DFT results

rubidium-intercalated graphite (RbC8) was studied in revPBE, where its volume equals 14.1 Å³ per atom.
As measured, RbAg2SbS4 (P3221) has a volume of 26.49 Å³/atom (diffraction). Within revPBE, RbAg2SbS4 (P3221) (remark: it relaxed far from the starting structure) is found to have a volume of 32.4 Å³ per atom.
Experimentally, SbF3 (Ama2) has a volume of 16.76 Å³/atom (diffraction). Within LAK, SbF3 (Ama2) is found to have a volume of 16.1 Å³ per atom.
Measurements on WCl6 (R-3) find a volume of 25.50 Å³/atom (diffraction). Within r2SCAN+D4, alpha-WCl6 is found to have a volume of 26.0 Å³ per atom.
Experimentally, NiGa (Pm-3m) has a volume of 12.09 Å³/atom (diffraction). Within HSEsol, B2 NiGa (Pm-3m) is found to have a volume of 11.6 Å³ per atom.
Measurements on CaWO4 (I41/a) find a volume of 13.03 Å³/atom (diffraction). Within LAK, scheelite CaWO4 is found to have a volume of 13.2 Å³ per atom.
When Mn2Mo3O8 (P63mc) is measured, the volume is 11.50 Å³/atom (diffraction). iseite (Mn2Mo3O8) was studied in r2SCAN+D4, where its volume equals 11.3 Å³ per atom.
Experimentally, K4Si23 (Pm-3n) has a volume of 20.24 Å³/atom (diffraction). type-I clathrate K4Si23 was studied in GGA-PBEsol, where its volume equals 20.0 Å³ per atom.
Measurements on Ni2P (P-62m) find a volume of 11.17 Å³/atom (diffraction). Within r²SCAN, hexagonal Ni2P (P-62m) is found to have a volume of 10.9 Å³ per atom.
orthorhombic RuGa2 (Fddd) was studied in SCAN, where its volume equals 13.8 Å³ per atom.
In experiments on ZrNi (Cmcm), the volume is 16.65 Å³/atom (diffraction). Within PET-OMat (a learned potential that was trained on PBE), at its own relaxed structure and not DFT's, B33 ZrNi (Cmcm) is found to have a volume of 16.7 Å³ per atom.
Measurements on TlSbS2 (P-1) find a volume of 26.66 Å³/atom (diffraction). weissbergite (TlSbS2) (P-1) was studied in HSE (remark: it relaxed far from the starting structure), where its volume equals 29.5 Å³ per atom.